Calculated properties

With DFT (PBE), we obtain for In2GaP3 (Imm2) (+3.38% shear strain between [010] and [100]) a theoretical smallest direct gap of 0.897 eV.

With PBE+U, we obtain for Gd11Ni4Ag9 (Cmmm) a ΔE_f of -0.3 eV atom⁻¹.

With SCAN, we obtain for BaTi2SnO6 (P4/mmm) (on the lattice of SrTi2SnO6) (remark: doubtful) a m_h* (harmonic average over directions) of 0.827 m₀.

Calculations on YInGa2O6 (P-3m1) with r2SCAN meta-GGA yield a bulk elastic modulus of 189 GPa.

With LAK, we obtain for CuBe4P3 (P-6m2) (at 1 GPa) a near-Fermi-level density of states (DOS, window half-width ≈ 0.2 eV) of 0.320 states/eV per atom.

Calculations on Ca3Zn4As4 (Immm) (at 2.5 GPa) with DFT (PBEsol) yield a near-Fermi-level density of states (DOS, window half-width ≈ 0.4 eV) of 0.186 states/eV per atom.

With DFT (PBEsol), we obtain for nickel carbonate (R-3c) (remark: doubtful) a conduction-band effective mass of 5.12 m₀.

Experiment gives Sr2CaMoO6 (P21/c) an optical gap of 2.7 eV (at room temperature, from the onset of optical absorption). With r2SCAN meta-GGA, we obtain for Sr2CaMoO6 (Fm-3m) a theoretical smallest direct gap of 2.521 eV.

With HSEsol, we obtain for Ge2Si (P-3m1) a theoretical band gap of 1.0 eV.

In experiments on Si (Fd-3m) at ambient pressure, the volume is 20.02 Å³/atom (diffraction). Calculations on Si (C2/m) (at 10 GPa) with LAK yield a cell volume per atom of 14 Å3/atom.

Calculations on germanium nitride (I-43d) with GLLB-SC (remark: doubtful) yield a m_h* (harmonic average over directions) of 1.726 m₀.

In the lab, SiC (P63mc) shows a hole mass of 1 m_e (4H, 300 K). Calculations on 4H-silicon carbide with DFT-LDA yield a m_h* (harmonic average over directions) of 0.620 m₀.

With r2SCAN meta-GGA, we obtain for Sn3As4 (P63/m) a cell volume per atom of 33 Å3/atom.

Calculations on Ba2HgB2O6 (R-3m) with DFT (PBE) (remark: doubtful) yield a m_h* (harmonic average over directions) of 1.518 m₀.

With DFT (PBEsol), we obtain for HfW2TiSi4 (Pm) (-1% biaxial strain in the (001) plane) a unit-cell edge length a of 4.820 Å, a unit-cell parameter b of 3.973 Å, a c lattice constant of 6.146 Å, a crystallographic density D_x of 9.965 g/cc, a mean nearest-neighbour distance of 2.514 Å and a shortest Ti–neighbor distance in the first coordination shell of 2.575 Å.

With DFT (PBEsol), we obtain for Rb2GeS3 (C2/m) (+4.5% biaxial strain in the (001) plane, other dimensions held) a mean nearest-neighbour distance of 2.590 Å, a shortest Ge–neighbor distance in the first coordination shell of 2.178 Å and a first-shell Ge bond distance (max.) of 2.308 Å.